Computed values

Cd3SbI3 [Pm] was studied in r2SCAN meta-GGA, where its crystallographic density Dx equals 4.788 g/cm³, its mean nearest-neighbor separation equals 2.814 angstrom, its unit cell dimension a equals 7.668 angstrom, its lattice parameter b equals 4.760 angstrom, its c lattice constant equals 7.982 angstrom and its angle between the a and c axes of the conventional cell equals 91.44 deg.
Hg2TeS [P4/mmm] was studied in DFT-LDA (remark: without LO-TO splitting), where its highest optical phonon frequency at Γ equals 183 cm^-1.
Within DFT-LDA, Ca2Cu [Pnma] is found to have an electronic DOS in a window of about ±0.4 eV centered on the Fermi energy of 0.706 states/eV per atom.
Within EAM (force field), FeCoPt [P6_3/mmc] is found to have a bulk modulus of 229 GPa.
Sr2Ag2SeTeF2 [Cmm2] was studied in GGA-PBEsol (remark: doubtful), where its ε(0) equals 15.3.
Within r2SCAN meta-GGA, ScTi2NbO7 [Cmcm] is found to have a ΔHf of -3.11 eV atom⁻¹.
HfMnCoRh [F-43m] (+1% uniaxial strain along [001]) was studied in TPSS, where its electronic DOS in a window of about ±0.2 eV centered on the Fermi energy equals 0.396 states/eV per atom, its avg. Fermi velocity vF equals 3.797 10⁵ m/s, its spin polarization ratio near the Fermi energy equals 56.73 % and its largest atomic spin magnetic moment equals 3.607 μ_B.
FeIn4 [Im-3m] was studied in optB88-vdW, where its ΔHf equals 0.11 eV atom⁻¹.
Within r2SCAN meta-GGA, TaZrC2 [C2/m] is found to have an average of the 6 shortest interatomic distances from the Zr site of 2.327 angstrom.
Within mBEEF, GeSi8C3 [P3m1] is found to have an atomic volume of 14.8 Å³ per atom.
Within GGA-PBEsol, kesterite Cu2ZnSnSe4 [I-4] (-3% [100] uniaxial strain, lateral dimensions fixed) is found to have an energy relative to the unstrained structure of 5.974 meV atom⁻¹ and a stress along the uniaxial loading direction (positive for tension) of -2.710 GPa.
Within TASK, C4H5BrIN3 [P-1] (remark: doubtful) is found to have a hole effective mass (harmonic mean over directions) of 7.216 m₀.
Within SevenNet-0 (machine-learned potential), ZrAu3 [Pmmn] is found to have a ΔHf of -0.49 eV atom⁻¹.
Within MS1, Ni3Sb [P6_3/mmc] (P = 5 GPa) is found to have an atomic volume of 12.1 Å³ per atom. Measurements on Ni3Sb (Pmmn) at ambient pressure find a volume of 13.02 Å³/atom (diffraction).
Within r2SCAN meta-GGA, Sr2Cu2TiSe5 [C2/m] is found to have an atomic volume of 22.9 Å³ per atom.
Within DFT-LDA, Sr2MnWO6 [P2_1/c] (remark: not the ground state) is found to have a largest atomic spin magnetic moment of 4.324 μ_B. Experiment gives it an ordered moment of 4.54 μB (for Mn, 2.4 K, neutron powder diffraction).
TiBr2Cl [Amm2] was studied in r2SCAN+rVV10, where its calculated bandgap energy equals 0.55 eV.
Within r2SCAN meta-GGA, PdCo4Ag [F-43m] is found to have a crystallographic density Dx of 9.725 g/cm³, a mean nearest-neighbor separation of 2.520 angstrom, a unit cell dimension a of 6.749 angstrom and an average of the 6 shortest interatomic distances from the Co site of 2.386 angstrom.
Within HSE06 hybrid DFT, HfTiGe2O8 [Imm2] (+1.5% biaxial strain in the (001) plane) is found to have a calculated direct band gap of 3.445 eV, an energy relative to the unstrained structure of 5.166 meV atom⁻¹ and an average of the two in-plane principal stresses (tension taken as positive) of 5.347 GPa.
Within GGA-PBEsol, ScIrCoGe [F-43m] (at 15 GPa) is found to have a total magnetic moment per atom of 0.25 μB per atom.
Au5In [P2/m] was studied in AM05 (remark: doubtful: it includes the strain energy of another functional's geometry), where its ΔE relative to R32 equals 4.73 meV atom⁻¹.
Within r2SCAN meta-GGA, CuAgC4N6 [Amm2] (under biaxial strain of +2% in the (001) plane) is found to have a longest Ag bond length in the first coordination shell of 2.032 angstrom.
Within r2SCAN+SOC, SrAg4Zn [P-6m2] (remark: doubtful) is found to have an electronic DOS in a window of about ±0.2 eV centered on the Fermi energy of 0.424 states/eV per atom.
Within GGA-PBEsol, Ca6Bi2O [Fm-3m] is found to have a ΔHf of -1.10 eV atom⁻¹.